Computed values

Within r2SCAN, monoclinic WAs2 (tungsten diarsenide) [C2/m, #12] (+1.2% biaxial strain in the (010) plane) is found to have a density of states N(E) averaged over approximately EF ± 0.2 eV of 0.366 states/eV per atom, a strain energy per atom of 5.276 meV/atom and an average of the two in-plane principal stresses (tension taken as positive) of 3.995 GPa.
MnSn2 [Pnnm] was studied in optB86b-vdW (remark: not the ground state), where its density of states N(E) averaged over approximately EF ± 0.2 eV equals 0.676 states/eV per atom, its spin polarization near the Fermi level equals -30.61 % and its largest local magnetic moment (spin contribution) equals 2.799 Bohr magnetons. In experiments on MnSn2 (I4/mcm), the ordered moment is 2.33 μB (for Mn, neutron diffraction).
rhombohedral Al4NiPtRh2 [R-3m, #166] (+3% shear strain between [1-100] and [0001]) was studied in r2SCAN, where its density of states N(E) averaged over approximately EF ± 0.2 eV equals 0.517 states/eV per atom, its strain energy per atom equals 0.284 meV/atom and its tangential stress equals 0.288 GPa.
Within optB88-vdW, monoclinic RuWNbC3 [Cm, #8] is found to have a density of states N(E) averaged over approximately EF ± 0.2 eV of 0.308 states/eV per atom.
TaAu3 [P63/mmc] was studied in M11-L, where its density of states N(E) averaged over approximately EF ± 0.2 eV equals 0.853 states/eV per atom.
Within rev-vdW-DF2, Mo2RhCo [Pmmm] is found to have a density of states N(E) averaged over approximately EF ± 0.2 eV of 0.648 states/eV per atom and an average vF of 4.719 10⁵ m/s.
h-ZrRuP [P-62m] was studied in r2SCAN+rVV10 (remark: doubtful: the average over energy may be far from the value at the Fermi level itself, and can even change the other way), where its density of states N(E) averaged over approximately EF ± 0.2 eV equals 0.607 states/eV per atom.
Within MS-PBEl, trigonal SbGa3N2As2 [P3m1, #156] is found to have a density of states N(E) averaged over approximately EF ± 0.2 eV of 0.224 states/eV per atom.
Within PBEsol, orthorhombic PtCoW [Imm2, #44] is found to have a density of states N(E) averaged over approximately EF ± 0.2 eV of 0.782 states/eV per atom, an average vF of 3.983 10⁵ m/s, a Voigt–Reuss–Hill shear modulus of 136.3 GPa, an aggregate Young's modulus Y (VRH) of 356.6 GPa, a Poisson's ratio (Voigt–Reuss–Hill average) of 0.308 and a vL (polycrystal) of 5.227 km/s.
Within r2SCAN+SOC, orthorhombic AuPdRhZr [Pmmm, #47] (+1.6% uniaxial strain along [010]) is found to have a density of states N(E) averaged over approximately EF ± 0.2 eV of 0.197 states/eV per atom, an average vF of 3.642 10⁵ m/s, a strain energy per atom of 2.483 meV/atom and a uniaxial stress (+ tensile, − compressive) of 2.942 GPa.
Within r2SCAN, cubic Y3MgN [Pm-3m, #221] (remark: doubtful: the average over energy may be far from the value at the Fermi level itself, and can even change the other way) is found to have a density of states N(E) averaged over approximately EF ± 0.2 eV of 1.014 states/eV per atom.
Within HSE03, monoclinic Ru2O5 [C2/m, #12] is found to have a density of states N(E) averaged over approximately EF ± 0.2 eV of 0.178 states/eV per atom.